Simulation summary

formula  space group  theory  remark  E_form [eV per atom]  lab value
Ga3 La1 Ni1  I-4m2, tetragonal  DFT (r2SCAN)  -  -0.60  -
Ga2 Sb1 Te4  I4/m, tetragonal  DFT (r2SCAN)  -  -0.20  -
Cu2 Ge1 Mg1 Se2 Te2  Fmm2, orthorhombic  DFT-LDA  -  -0.33  -
In4 Sr1 Y1  I-4m2, tetragonal  r2SCAN+SOC  -  -0.46  -
Li1 Rh2 Si2  P4/mbm, tetragonal  hybrid DFT (HSE06)  -  -0.93  -
Ga2 P1 Sb1  Pmc2_1, orthorhombic  DFT-LDA  -  -0.23  -
Br2 Ca1 Cl1 Sb1 Sr2  P4/mmm, tetragonal  r2SCAN+SOC  -  -2.11  -
C1 O3 Sr1  P2_1/m, monoclinic  DFT-LDA  -  -2.64  C1 O3 Sr1 (Pnma): formation enthalpy = -1220.1 kJ/mol (298 K)
BAl5N4P2  P3m1  DFT (r2SCAN)  -  -1.08  -
As1 Br1 S1  P-1, triclinic  PET-OMat-S+D3(BJ) (machine-learned potential)  -  -0.46  -
Sr6Te5Se  C2/m  optB88-vdW  doubtful: it includes the strain energy of another functional's geometry  -1.90  -
PtCu2Sn2  P-6m2  DFT (PBEsol)  -  -0.11  -
Br3 Y1  R-3, rhombohedral  BEEF-vdW  -  -2.14  formation enthalpy = -845.6 kJ/mol (298 K, solution calorimetry in 4 N HX)
Cr1 V5  P4/mmm, tetragonal  PET-OMat-S (machine-learned potential)  -  -0.02  -
Pt3Ni2Au  P4/mmm  vdW-DF-C09  doubtful: it includes the strain energy of another functional's geometry  -0.02  -
Cu3 S2 Sn2  R-3m, rhombohedral  DFT (PBEsol)  -  -0.12  -